Calculated properties

| Crystal | Symmetry | Case | experimental value | Theory | Remark | Result |
|---|---|---|---|---|---|---|
| B₈Sc₃Y | P6/mmm, hexagonal | neutral vacant B site (site 2 of 2), 24 atoms/cell | - | DFT-r2SCAN | - | density of states within about 0.4 eV of the Fermi energy 0.309 states/eV per atom |
| HfZr2TiO8 | I-4 | neutral Ti vacancy, 48-atom cell | - | RPBE | - | calculated maximum gap around the Fermi energy 2.419 eV; calculated occupied-unoccupied gap 0.269 eV |
| PdPt₄ | C2/m, monoclinic | - | - | DFT-PBE | - | unit-cell edge length a 4.841 Å; b 2.798 Å; cell length c 11.58 Å; density 18.96 g cm⁻³; mean nearest-neighbour (NN) spacing 2.792 Å; mean bond length at the Pd site for 12-fold coordination 2.793 Å |
| CNNaO | R3m, rhombohedral | (11-20)-oriented surface, 8.6 Å thick layer | - | HSE06@PBE | - | calculated minimum direct energy gap 5.871 eV |
| Ge₇S₃Se₅Sn | Pm, monoclinic | - | - | rev-vdW-DF2 | - | calculated E_gap 0.78 eV |
| CoIrNiRuSi₈ | P2/m, monoclinic | - | - | PET-OMat-S (machine-learned potential) | - | bulk elastic modulus 161 GPa |
| TaNbO5 | Pm | neutral O vacancy (next to 2 Nb and 1 Ta), 28-atom cell | - | SCAN | - | calculated maximum gap around the Fermi energy 1.765 eV; calculated occupied-unoccupied gap 0.537 eV |
| W3MoS4Se4 | Pmm2 | Cl substituting for Se (site 1 of 2), 1 in 8 | - | SevenNet-0 (machine-learned potential) | doubtful: it includes the strain energy of another functional's geometry | ΔE_sub 0.22 eV |
| Al₂AsGa₄P₅ | P1, triclinic | - | - | MS2 | - | reciprocal of the direction-averaged inverse hole effective mass 0.332 m0 |
| GeSi₄Sn₃ | R3m, rhombohedral | - | - | DFT (LDA) | - | elastic constant C33 147.7 GPa; elastic constant C44 41.57 GPa; Poisson's ratio (Voigt–Reuss–Hill average) 0.229; Vickers hardness HV from an empirical formula 6.921 GPa |
| magnesium monoxide (MgO) | - | (110)-oriented surface, 8.9 Å thick layer | MgO (Fm-3m): ionisation energy = 6.7 eV (MIES) | DFT-PBEsol | - | valence band maximum below the vacuum level 4.69 eV |
| Au4N3Br2Cl | C2 | - | - | SCAN | doubtful: it includes the strain energy of another functional's geometry | formation energy 0.77 eV per atom |
| Pb₂SSe | Pm, monoclinic | - | PbS0.5Se0.5 (alloy, Fm-3m): band gap = 0.33 eV (300 K) | DFT-PBE | - | calculated maximum gap around the Fermi energy 0.464 eV; calculated occupied-unoccupied gap 0.464 eV |
| Ag₃Cl₄Li | C2/m, monoclinic | (100)-oriented surface, 6.4 Å thick layer | - | DFT-PBE | - | valence band maximum below the vacuum level 5.88 eV |
| BaGe₂O₆Sr | P4/mmm, tetragonal | neutral antisite Sr on the Ba sublattice, 40 atoms/cell | - | DFT-PBE | doubtful | density of states within about 0.4 eV of the Fermi energy 0.036 states/eV per atom |
| CHfNZr | P3m1, trigonal | - | - | DFT-PBE | - | density of states within about 0.2 eV of the Fermi energy 0.308 states/eV per atom; mean magnitude of the group velocity on the Fermi surface 5.193 10⁵ m/s |
| Pt3PdSi4 | Pmc21 | - | - | DFT-PBE | - | density 10.91 g cm⁻³; mean nearest-neighbour (NN) spacing 2.442 Å; unit-cell edge length a 3.593 Å; b 12.06 Å; cell length c 5.646 Å; mean bond length at the Pd site for 10-fold coordination 2.693 Å |
| MoSe₄Ta | Cm, monoclinic | two-dimensional structure, thickness 1 layer | - | MS2 | - | DOS at EF 0.518 states/eV per atom |
| C₃In₂N₆ | R-3c, rhombohedral | - | - | PBE+D4 | doubtful: it includes the strain energy of another functional's geometry | formation energy 0.01 eV per atom |
| Cu₃InO₂ | R-3m, rhombohedral | (0001)-oriented surface, 9.8 Å thick layer | - | DFT-PBEsol | - | calculated minimum direct energy gap 0.229 eV |
| MoPRu | P-62m, hexagonal | (10-10)-oriented surface, 15.7 Å thick layer | - | DFT-PBE | - | mean nearest-neighbour (NN) spacing 2.353 Å; height difference between the highest and lowest nuclei in the film 14.26 Å; separation of the closest pair of atoms 2.241 Å |
| zirconium titanate (ZrTiO₄) | I4₁/a, tetragonal | - | ZrTiO4 (orthorhombic, Pbcn): density = 5.15 g/cm³ (theoretical density from unit cell) | DFT-PBEsol | - | unit-cell edge length a 4.947 Å; cell length c 10.41 Å; density 5.293 g cm⁻³; mean nearest-neighbour (NN) spacing 1.894 Å; separation of the closest pair of atoms 1.845 Å |
| ThSi | P63/mmc | - | - | r2SCAN+SOC | - | density of states within about 0.4 eV of the Fermi energy 0.432 states/eV per atom |
| SnPbSi2Ge4 | I-4 | - | - | DFT-PBEsol | - | alloy formation enthalpy from the I-42m parent compounds SnSi₃Ge₄ and SnPb₃Ge₄ 6.677 meV atom⁻¹ |